DFT results

When MgSe (zinc blende, F-43m) is measured, the band gap is 4.05 eV (300 K). B1 magnesium selenide was studied in GW (G₀W₀@LDA), where its computed energy gap equals 2.7 eV.
Within DFT (LDA), Ti2CGa (P63/mmc) (on the lattice of Ti2CSn) is found to have a computed energy gap of 0.0 eV.
tetragonal PbTiO3 (P4mm) (+1.6% biaxial strain in the (001) plane) was studied in GW (G₀W₀@PBE), where its computed energy gap equals 3.4 eV.
Within revTPSS, ordered Ga0.5Al0.5As (P3m1, #156) (+3.6% [0001] uniaxial strain, lateral dimensions fixed) is found to have a computed energy gap of 0.7 eV.
ordered AlP0.5As0.5 (P3m1, #156) (ε_biax = +2.4% in the (11-20) plane, all other strains zero) was studied in hybrid DFT (HSE06), where its computed energy gap equals 2.2 eV.
Measurements on LaAlO3 (perovskite) find a band gap of 5.6 eV (d-state bandgap). lanthanum aluminate (P-6m2, #187) was studied in DFT-PBEsol, where its computed energy gap equals 1.6 eV.
When LiNbO3 (R3c) is measured, the optical gap is 3.78 eV. trigonal lithium niobate was studied in HSE06@PBE, where its computed energy gap equals 5.5 eV.
In experiments on BaSe (Fm-3m) at ambient pressure, the band gap is 3.7 eV. NaCl-type barium selenide (at 1.5 gigapascals) was studied in DFT-PBEsol, where its computed energy gap equals 1.8 eV.
MgZn2Se3 (I-4m2, #119) was studied in DFT (LDA), where its computed energy gap equals 1.6 eV.
CaMg2As2 (P-3m1, #164) ((0001)-plane biaxial strain: +1.5%) was studied in HSE06@PBE, where its computed energy gap equals 1.8 eV.
K4BeP2 (R-3m, #166) was studied in PBE0@PBE, where its computed energy gap equals 2.6 eV.
Within GW (G₀W₀@PBE), Cd2SSe (P3m1) is found to have a computed energy gap of 1.5 eV.
P-Ti3AlC was studied in TPSS, where its computed energy gap equals 0.0 eV.
As measured, Si (P63/mmc) has a band gap of 1.2 eV (4-layer polytype, optical transmission). 2H-silicon was studied in DFT-PBE, where its computed energy gap equals 0.5 eV.
Measurements on unstrained PtS (P42/mmc) find an optical gap of 0.8 eV (298 K). tetragonal platinum(II) sulfide (ε_biax = -3% in the (001) plane, all other strains zero) was studied in GW (G₀W₀@PBE), where its computed energy gap equals 1.0 eV.
Within DFT (r2SCAN), RhIn3 (Pm-3m) is found to have a computed energy gap of 0.0 eV.